First-principles data

| Formula | Space group | Case | Theory | Remark | Result | experiment |
|---|---|---|---|---|---|---|
| trigonal Sn₃S₄Se₂ | P3m1 | - | evGW0@PBEsol | - | calculated band gap 1.63 eV | - |
| tetragonal intermetallic MoPt₄ | I4/m | biaxially strained by +1% in the (001) plane | GGA-PBEsol | without LO-TO splitting | highest zone-center phonon frequency 171 cm⁻¹ | - |
| Cd2OTe | I-42d | -1.5% biaxial strain in the (001) plane | r²SCAN | - | lattice constant a 5.710 Å; lattice constant c 11.59 Å; density 6.480 g/cm³; mean distance to the nearest neighbour 2.370 Å; shortest distance from O to its first shell of neighbours 2.216 Å; longest distance from O to its first shell of neighbours 2.216 Å | - |
| tetragonal nickel germanide (Ni₃Ge) | I4/mmm | - | r2SCAN+rVV10 | - | volume 10.9 Å³ per atom | - |
| Zn3Zr2TiN6 | P31m | - | HSE06+BSE | - | refractive index at 589 nm with excitons 3.130 | - |
| tetragonal titanium vanadium germanide (TiVGe) | I4/mmm | - | HSE | - | formation energy -0.68 eV per atom | - |
| monoclinic titanium tantalum vanadium carbide (Ti₂TaVC₂) | Cm | - | GGA-PBEsol | - | lowest optical phonon at the zone centre (negative if imaginary) 158.5 cm⁻¹ | - |
| B1 lutetium monoselenide | - | - | PET-OMat-S (machine-learned potential) | - | volume 22.4 Å³ per atom | volume 21.67 Å³/atom (diffraction) |
| tetragonal intermetallic TaAl | P4/nmm | - | BLYP | - | density of states within about 0.2 eV of the Fermi level 0.595 states/eV per atom; mean Fermi velocity 4.695 10⁵ m/s | - |
| orthorhombic CsHO | Cmc2₁ | - | r²SCAN | - | calculated smallest direct gap 4.551 eV | - |
| L12 Pt₃Ag | - | - | r²SCAN | - | resistivity at 300 K 8.9 μΩ cm | - |
| monoclinic ordered ZnS₀.₅Se₀.₂₅Te₀.₂₅ | Pm | - | PET-MAD-S 1.6+D3(BJ) (machine-learned potential) | - | volume 22.1 Å³ per atom | - |
| tetragonal potassium indium bromide (K₄InBr₅) | I4/m | - | WC | - | calculated band gap 2.91 eV | - |
| orthorhombic Mg₂Be₃S₄Se | Imm2 | - | PBEsol+U | - | hole mass (harmonic mean over directions) 0.750 m_e | - |
| trigonal TlGeP | P3m1 | - | PET-MAD-S 1.6 (machine-learned potential) | - | lowest optical phonon at the zone centre (negative if imaginary) 31.78 cm⁻¹ | - |
| cubic intermetallic LiPtGa₂ | Fm-3m | - | r2SCAN+rVV10 | - | density of states within about 0.2 eV of the Fermi level 0.222 states/eV per atom; mean Fermi velocity 11.06 10⁵ m/s | - |